Task: estimate the r2SCAN+rVV10 result for PbSb2O6-type SrSb2O6 in P-31m.
Answer: atomic volume 14 A^3/atom
In the lab, it shows a volume of 14.35 Å³/atom (294 K, diffraction).

Q: What does r²SCAN give for HfPdPr₂O₇ in No. 74 (remark: 4f moments left out)?
A: The magnetic moment per atom is 0.0 μB/atom.

Q: What does r2SCAN+rVV10 give for the AlGaIn₂Te₄ (100) surface in No. 121?
A: The surface formation energy is 0.3 J/m2.

Q: What does r2SCAN, Reuss's bound at 300 K give for NbCuSi in P4/nmm?
A: The BR (300 K, r2SCAN) is 187.5 GPa.

Task: estimate the r2SCAN+rVV10 result for ZnCr(BO3)2 in R-3.
Answer: B0 188 GPa

Task: estimate the r²SCAN result for magnesium oxide.
Answer: atomic volume 9 A^3/atom
When it is measured, the volume is 9.34 Å³/atom (296 K, diffraction).

Q: What does r²SCAN give for the neutral beryllium vacancy in Be₂PI in No. 122?
A: The change in net magnetic moment per vacancy is 0.00 μ_B.

Task: estimate the r²SCAN result for the Ni₅CoGe₃ (10-11) surface in No. 193.
Answer: surface formation energy 1.8 J/m2